First-principles data

Compound	Symmetry	Functional	Remark	ΔE_f [eV atom⁻¹]	experimental value
PdAuIn2	Fm-3m	OFR2	-	-0.3	-
LiNiO2	No. 14	HSE06	-	-1.5	LiNiO2 (R-3m): formation enthalpy -593.2 kJ/mol (powder, 298 K, high-temperature oxide melt drop solution calorimetry)
MgZn4Se2STe2	No. 8	r2SCAN+D3(BJ)	doubtful: it includes the strain energy of another functional's geometry	-0.8	-
BaPt2BAs	No. 107	HSE06	-	-0.6	-
Li2ZnBr4	No. 82	SevenNet-l3i5 (machine-learned potential)	-	-1.4	-
In4AuSb5	No. 44	optB88-vdW	doubtful: it includes the strain energy of another functional's geometry	0.0	-
TiPd7	No. 139	HSE06	-	-0.5	-
B3PN2	No. 63	rVV10	-	-0.6	-
Ta2W5	No. 166	optB88-vdW	doubtful: it includes the strain energy of another functional's geometry	-0.1	-
B3N2Sb	No. 115	vdW-DF3-opt1	-	-0.2	-
Hf3Ti5In2	No. 5	optB88-vdW	doubtful: it includes the strain energy of another functional's geometry	0.0	-
Ta2Ti2CN	No. 156	PET-OMAD-S (machine-learned potential)	-	-1.0	-
fluorite-type PtAl2	No. 225	r2SCAN+rVV10	-	-1.0	formation enthalpy -252 kJ/mol (quoted from the de Boer and Pretorius compilations)
Ba2Au3Ga	No. 25	PET-OMat-S (machine-learned potential)	-	-0.7	-
Ag3PS4	No. 31	HSE06	-	-0.3	-
SrCaS4	No. 13	LDA	-	-1.5	-
rock-salt AlAs	Fm-3m	RPA@r2SCAN	-	-0.3	AlAs (F-43m): formation enthalpy -27.8 kcal/mol (298 K)
La2Rh2AlSi	No. 99	HSE06	-	-1.0	-
Pt5Sn	No. 189	LDA	-	-0.2	-
TiAuGa2	No. 123	BLYP	-	-0.3	-
SnCd4Se2Te3	No. 160	AM05	doubtful: it includes the strain energy of another functional's geometry	-0.4	-
GaBr2I	No. 194	r²SCAN	-	-0.4	-
BaZnMgTe3	Cmcm	PET-MAD-S 1.6 (machine-learned potential)	-	-1.1	-
AuPd2Sn	P3m1	LDA	doubtful: it includes the strain energy of another functional's geometry	0.0	-
TiRh2Al3	No. 6	r²SCAN	-	-0.7	-
Ba2HfZrSi2O10	No. 2	HSE06	-	-3.3	-
MgHfZn	P4/nmm	LDA	doubtful: it includes the strain energy of another functional's geometry	-0.1	-
ZnSnSSe	No. 10	PBEsol	-	-0.4	-
RuZn2	P4/mmm	MACE-MPA-0 (machine-learned potential)	-	0.1	-
Pb3SeTe2	No. 164	LDA	-	-0.4	-
Pt2AuZn3	No. 123	LDA	-	-0.4	-
RhNi2Sn	No. 123	PBEsol	-	-0.2	-